Computed values

As measured, unstrained LaCuO2 (3-layer polytype, R-3m) has a highest zone-centre phonon of 652 cm⁻¹ (powder, Raman).
Q: What does HSE06 give for delafossite LaCuO₂ (+2% uniaxial strain along [11-20]) (remark: without LO-TO splitting)?
A: The top zone-centre optical mode is 642 1/cm.

Q: What does r2SCAN give for KAgTiF₆ (potassium silver titanium fluoride) (P312) (remark: without LO-TO splitting)?
A: The top zone-centre optical mode is 589 1/cm.

Q: What does PBE0 give for Rb₂ZnSnTe₄ (rubidium zinc tin telluride) (I4̄2m) (on the lattice of Rb2ZnGeTe4) (remark: without LO-TO splitting)?
A: The top zone-centre optical mode is 208 1/cm.

Q: What does HISS give for the Sc-Ag-Ga compound ScAgGa (P6̄m2) (remark: without LO-TO splitting)?
A: The top zone-centre optical mode is 217 1/cm.